Q: What does r2SCAN give for ZnO (space group P63mc) (-1% biaxial strain in the (11-20) plane)?
A: The volume is 11.7 Å³/atom.

Task: estimate the TPSS result for HfVB4 (space group Pmma) (2 + 2 superlattice).
Answer: volume 8.9 Å³/atom

Q: What does HSE06 give for CaLaGa2Si2 (space group P-3m1)?
A: The volume is 22.2 Å³/atom.

As measured, V3Sb (Pm-3n) has a volume of 14.71 Å³/atom (diffraction).
Q: What does r2SCAN give for A15 V3Sb (space group Pm-3n)?
A: The volume is 14.7 Å³/atom.

Q: What does PET-OMat-S (machine-learned potential) give for YInSc$_2$Te$_2$ (yttrium indium scandium telluride) (space group P4mm, No. 99) (-0.8% biaxial strain in the (001) plane)?
A: The volume is 26.6 Å³/atom.

Q: What does r2SCAN give for MgAg$_2$SnSe$_4$ (magnesium silver tin selenide) (space group I-42m, No. 121)?
A: The volume is 27.4 Å³/atom.

Task: estimate the HSE06 result for Cs$_2$CaTe$_2$ (cesium calcium telluride) (space group Ibam, No. 72).
Answer: volume 50.9 Å³/atom

Task: estimate the PBEsol result for Zn2STe (space group R3m) (+2% biaxial strain in the (10-10) plane).
Answer: volume 24.0 Å³/atom